Na2Zn2O3 [P43212] was studied in Boltzmann equation in r2SCAN, where its proportion of the phonon thermal conductivity due to interband tunnelling at 300 K in r2SCAN equals 17 %, its max-to-min anisotropy ratio of the phonon thermal conductivity at 300 K from r²SCAN BTE calculations equals 1.03, its smallest principal value of the lattice thermal conductivity tensor at 300 K from the Boltzmann transport equation with r²SCAN equals 3.57 W/m·K, its mean phonon Γ/ω (r2SCAN, 300 K) equals 3.5 % and its lattice thermal conductivity (κxx + κyy + κzz)/3 at 300 K (r2SCAN, BTE) equals 3.65 W/m·K.

BaCaSi [#62] was studied in Boltzmann equation in r2SCAN, where its proportion of the phonon thermal conductivity due to interband tunnelling at 300 K in r2SCAN equals 5.46 %, its max-to-min anisotropy ratio of the phonon thermal conductivity at 300 K from r²SCAN BTE calculations equals 1.25, its smallest principal value of the lattice thermal conductivity tensor at 300 K from the Boltzmann transport equation with r²SCAN equals 1.82 W/m·K, its mean phonon Γ/ω (r2SCAN, 300 K) equals 2.0 % and its lattice thermal conductivity (κxx + κyy + κzz)/3 at 300 K (r2SCAN, BTE) equals 2.02 W/m·K.

Within Boltzmann equation in r2SCAN, B8 BaO is found to have a proportion of the phonon thermal conductivity due to interband tunnelling at 300 K in r2SCAN of 4.22 %, a max-to-min anisotropy ratio of the phonon thermal conductivity at 300 K from r²SCAN BTE calculations of 1.18, a smallest principal value of the lattice thermal conductivity tensor at 300 K from the Boltzmann transport equation with r²SCAN of 4.23 W/m·K, a mean phonon Γ/ω (r2SCAN, 300 K) of 4.2 % and a lattice thermal conductivity (κxx + κyy + κzz)/3 at 300 K (r2SCAN, BTE) of 4.48 W/m·K. As measured, BaO (Fm-3m) has a thermal conductivity of 3 W/(m K) (300 K, experimental value quoted from Landolt-Börnstein).

ordered CuIn0.5Ga0.5S2 [#121] was studied in Boltzmann equation in r2SCAN, where its proportion of the phonon thermal conductivity due to interband tunnelling at 300 K in r2SCAN equals 1.52 %, its max-to-min anisotropy ratio of the phonon thermal conductivity at 300 K from r²SCAN BTE calculations equals 1.23, its smallest principal value of the lattice thermal conductivity tensor at 300 K from the Boltzmann transport equation with r²SCAN equals 7.17 W/m·K, its mean phonon Γ/ω (r2SCAN, 300 K) equals 2.2 % and its lattice thermal conductivity (κxx + κyy + κzz)/3 at 300 K (r2SCAN, BTE) equals 8.26 W/m·K.

Ag2ZnSiS4 [#121] was studied in Boltzmann equation in r2SCAN, where its proportion of the phonon thermal conductivity due to interband tunnelling at 300 K in r2SCAN equals 16.87 %, its max-to-min anisotropy ratio of the phonon thermal conductivity at 300 K from r²SCAN BTE calculations equals 1.51, its smallest principal value of the lattice thermal conductivity tensor at 300 K from the Boltzmann transport equation with r²SCAN equals 0.73 W/m·K, its mean phonon Γ/ω (r2SCAN, 300 K) equals 5.2 % and its lattice thermal conductivity (κxx + κyy + κzz)/3 at 300 K (r2SCAN, BTE) equals 0.97 W/m·K.

Within Boltzmann equation in r2SCAN, YScO2(O2) [#8] is found to have a proportion of the phonon thermal conductivity due to interband tunnelling at 300 K in r2SCAN of 1.82 %, a max-to-min anisotropy ratio of the phonon thermal conductivity at 300 K from r²SCAN BTE calculations of 1.24, a smallest principal value of the lattice thermal conductivity tensor at 300 K from the Boltzmann transport equation with r²SCAN of 11.11 W/m·K, a mean phonon Γ/ω (r2SCAN, 300 K) of 1.6 % and a lattice thermal conductivity (κxx + κyy + κzz)/3 at 300 K (r2SCAN, BTE) of 12.34 W/m·K.

Sr2GeO4 [I4/mmm] was studied in Boltzmann equation in r2SCAN, where its proportion of the phonon thermal conductivity due to interband tunnelling at 300 K in r2SCAN equals 3.25 %, its max-to-min anisotropy ratio of the phonon thermal conductivity at 300 K from r²SCAN BTE calculations equals 1.22, its smallest principal value of the lattice thermal conductivity tensor at 300 K from the Boltzmann transport equation with r²SCAN equals 8.40 W/m·K, its mean phonon Γ/ω (r2SCAN, 300 K) equals 2.2 % and its lattice thermal conductivity (κxx + κyy + κzz)/3 at 300 K (r2SCAN, BTE) equals 9.66 W/m·K.

Within Boltzmann equation in r2SCAN, YInO3 [P63cm] is found to have a proportion of the phonon thermal conductivity due to interband tunnelling at 300 K in r2SCAN of 4.37 %, a max-to-min anisotropy ratio of the phonon thermal conductivity at 300 K from r²SCAN BTE calculations of 1.10, a smallest principal value of the lattice thermal conductivity tensor at 300 K from the Boltzmann transport equation with r²SCAN of 12.12 W/m·K, a mean phonon Γ/ω (r2SCAN, 300 K) of 1.8 % and a lattice thermal conductivity (κxx + κyy + κzz)/3 at 300 K (r2SCAN, BTE) of 12.52 W/m·K.

Y3RuO6 [R-3] was studied in Boltzmann equation in r2SCAN, where its proportion of the phonon thermal conductivity due to interband tunnelling at 300 K in r2SCAN equals 6.22 % and its mean phonon Γ/ω (r2SCAN, 300 K) equals 1.7 %.

Within Boltzmann equation in r2SCAN, rutile ZnF2 [#136] is found to have a proportion of the phonon thermal conductivity due to interband tunnelling at 300 K in r2SCAN of 4.96 %, a max-to-min anisotropy ratio of the phonon thermal conductivity at 300 K from r²SCAN BTE calculations of 1.32, a smallest principal value of the lattice thermal conductivity tensor at 300 K from the Boltzmann transport equation with r²SCAN of 6.97 W/m·K, a mean phonon Γ/ω (r2SCAN, 300 K) of 3.2 % and a lattice thermal conductivity (κxx + κyy + κzz)/3 at 300 K (r2SCAN, BTE) of 7.73 W/m·K.

Within Boltzmann equation in r2SCAN, TlPd2S3 [P-3m1] is found to have a proportion of the phonon thermal conductivity due to interband tunnelling at 300 K in r2SCAN of 10 %, a max-to-min anisotropy ratio of the phonon thermal conductivity at 300 K from r²SCAN BTE calculations of 6.65, a smallest principal value of the lattice thermal conductivity tensor at 300 K from the Boltzmann transport equation with r²SCAN of 0.36 W/m·K, a mean phonon Γ/ω (r2SCAN, 300 K) of 2.0 % and a lattice thermal conductivity (κxx + κyy + κzz)/3 at 300 K (r2SCAN, BTE) of 1.72 W/m·K.

Within Boltzmann equation in r2SCAN, CsMgScS3 [#63] is found to have a proportion of the phonon thermal conductivity due to interband tunnelling at 300 K in r2SCAN of 6.68 %, a max-to-min anisotropy ratio of the phonon thermal conductivity at 300 K from r²SCAN BTE calculations of 3.52, a smallest principal value of the lattice thermal conductivity tensor at 300 K from the Boltzmann transport equation with r²SCAN of 0.92 W/m·K, a mean phonon Γ/ω (r2SCAN, 300 K) of 2.6 % and a lattice thermal conductivity (κxx + κyy + κzz)/3 at 300 K (r2SCAN, BTE) of 2.24 W/m·K.

Within Boltzmann equation in r2SCAN, BaH2 [#62] is found to have a proportion of the phonon thermal conductivity due to interband tunnelling at 300 K in r2SCAN of 3.89 %, a max-to-min anisotropy ratio of the phonon thermal conductivity at 300 K from r²SCAN BTE calculations of 1.12, a smallest principal value of the lattice thermal conductivity tensor at 300 K from the Boltzmann transport equation with r²SCAN of 5.18 W/m·K, a mean phonon Γ/ω (r2SCAN, 300 K) of 4.7 % and a lattice thermal conductivity (κxx + κyy + κzz)/3 at 300 K (r2SCAN, BTE) of 5.45 W/m·K.

Nd3GaO6 [Cmc21] was studied in Boltzmann equation in r2SCAN, where its proportion of the phonon thermal conductivity due to interband tunnelling at 300 K in r2SCAN equals 7.52 %, its max-to-min anisotropy ratio of the phonon thermal conductivity at 300 K from r²SCAN BTE calculations equals 1.55, its smallest principal value of the lattice thermal conductivity tensor at 300 K from the Boltzmann transport equation with r²SCAN equals 3.77 W/m·K, its mean phonon Γ/ω (r2SCAN, 300 K) equals 2.1 % and its lattice thermal conductivity (κxx + κyy + κzz)/3 at 300 K (r2SCAN, BTE) equals 4.68 W/m·K.

Within Boltzmann equation in r2SCAN, Hf2(CN2)N2 [#164] is found to have a proportion of the phonon thermal conductivity due to interband tunnelling at 300 K in r2SCAN of 5.78 %, a max-to-min anisotropy ratio of the phonon thermal conductivity at 300 K from r²SCAN BTE calculations of 1.18, a smallest principal value of the lattice thermal conductivity tensor at 300 K from the Boltzmann transport equation with r²SCAN of 3.21 W/m·K, a mean phonon Γ/ω (r2SCAN, 300 K) of 3.7 % and a lattice thermal conductivity (κxx + κyy + κzz)/3 at 300 K (r2SCAN, BTE) of 3.59 W/m·K.

SrB2S4 [P21/c] was studied in Boltzmann equation in r2SCAN, where its proportion of the phonon thermal conductivity due to interband tunnelling at 300 K in r2SCAN equals 12.65 %, its max-to-min anisotropy ratio of the phonon thermal conductivity at 300 K from r²SCAN BTE calculations equals 2.02, its smallest principal value of the lattice thermal conductivity tensor at 300 K from the Boltzmann transport equation with r²SCAN equals 1.43 W/m·K, its mean phonon Γ/ω (r2SCAN, 300 K) equals 1.7 % and its lattice thermal conductivity (κxx + κyy + κzz)/3 at 300 K (r2SCAN, BTE) equals 2.12 W/m·K.

ordered AgIn0.5Ga0.5S2 [#121] was studied in Boltzmann equation in r2SCAN, where its proportion of the phonon thermal conductivity due to interband tunnelling at 300 K in r2SCAN equals 10.98 %, its max-to-min anisotropy ratio of the phonon thermal conductivity at 300 K from r²SCAN BTE calculations equals 1.77, its smallest principal value of the lattice thermal conductivity tensor at 300 K from the Boltzmann transport equation with r²SCAN equals 0.77 W/m·K, its mean phonon Γ/ω (r2SCAN, 300 K) equals 4.2 % and its lattice thermal conductivity (κxx + κyy + κzz)/3 at 300 K (r2SCAN, BTE) equals 1.17 W/m·K.

ZnBe2Te3 [Cc] was studied in Boltzmann equation in r2SCAN, where its proportion of the phonon thermal conductivity due to interband tunnelling at 300 K in r2SCAN equals 0.58 %, its max-to-min anisotropy ratio of the phonon thermal conductivity at 300 K from r²SCAN BTE calculations equals 1.16, its smallest principal value of the lattice thermal conductivity tensor at 300 K from the Boltzmann transport equation with r²SCAN equals 16.06 W/m·K, its mean phonon Γ/ω (r2SCAN, 300 K) equals 0.5 % and its lattice thermal conductivity (κxx + κyy + κzz)/3 at 300 K (r2SCAN, BTE) equals 17.47 W/m·K.

Within Boltzmann equation in r2SCAN, Ag2BeSnTe4 [#121] is found to have a proportion of the phonon thermal conductivity due to interband tunnelling at 300 K in r2SCAN of 3.67 % and a mean phonon Γ/ω (r2SCAN, 300 K) of 2.8 %.

CdAlSbTe [R3m] was studied in Boltzmann equation in r2SCAN, where its proportion of the phonon thermal conductivity due to interband tunnelling at 300 K in r2SCAN equals 0.46 %, its max-to-min anisotropy ratio of the phonon thermal conductivity at 300 K from r²SCAN BTE calculations equals 1.39, its smallest principal value of the lattice thermal conductivity tensor at 300 K from the Boltzmann transport equation with r²SCAN equals 7.09 W/m·K, its mean phonon Γ/ω (r2SCAN, 300 K) equals 0.9 % and its lattice thermal conductivity (κxx + κyy + κzz)/3 at 300 K (r2SCAN, BTE) equals 8.92 W/m·K.

CuHg2InSe4 [#8] was studied in Boltzmann equation in r2SCAN, where its proportion of the phonon thermal conductivity due to interband tunnelling at 300 K in r2SCAN equals 13.76 % and its mean phonon Γ/ω (r2SCAN, 300 K) equals 6.3 %.

Within Boltzmann equation in r2SCAN, Na2Ti3O7 [P21/m] is found to have a proportion of the phonon thermal conductivity due to interband tunnelling at 300 K in r2SCAN of 37.06 %, a max-to-min anisotropy ratio of the phonon thermal conductivity at 300 K from r²SCAN BTE calculations of 2.08, a smallest principal value of the lattice thermal conductivity tensor at 300 K from the Boltzmann transport equation with r²SCAN of 1.36 W/m·K, a mean phonon Γ/ω (r2SCAN, 300 K) of 7.1 % and a lattice thermal conductivity (κxx + κyy + κzz)/3 at 300 K (r2SCAN, BTE) of 2.08 W/m·K.

Within Boltzmann equation in r2SCAN, scheelite-type SrMoO4 is found to have a proportion of the phonon thermal conductivity due to interband tunnelling at 300 K in r2SCAN of 7.50 %, a max-to-min anisotropy ratio of the phonon thermal conductivity at 300 K from r²SCAN BTE calculations of 1.17, a smallest principal value of the lattice thermal conductivity tensor at 300 K from the Boltzmann transport equation with r²SCAN of 3.32 W/m·K, a mean phonon Γ/ω (r2SCAN, 300 K) of 2.1 % and a lattice thermal conductivity (κxx + κyy + κzz)/3 at 300 K (r2SCAN, BTE) of 3.69 W/m·K. In experiments on it, the thermal conductivity is 4.2 W/(m K) (tetragonal, single crystal, along c, 300 K).

Within Boltzmann equation in r2SCAN, Er7IrI12 [R-3] is found to have a proportion of the phonon thermal conductivity due to interband tunnelling at 300 K in r2SCAN of 12.94 %, a max-to-min anisotropy ratio of the phonon thermal conductivity at 300 K from r²SCAN BTE calculations of 1.20, a smallest principal value of the lattice thermal conductivity tensor at 300 K from the Boltzmann transport equation with r²SCAN of 0.54 W/m·K, a mean phonon Γ/ω (r2SCAN, 300 K) of 2.4 % and a lattice thermal conductivity (κxx + κyy + κzz)/3 at 300 K (r2SCAN, BTE) of 0.58 W/m·K.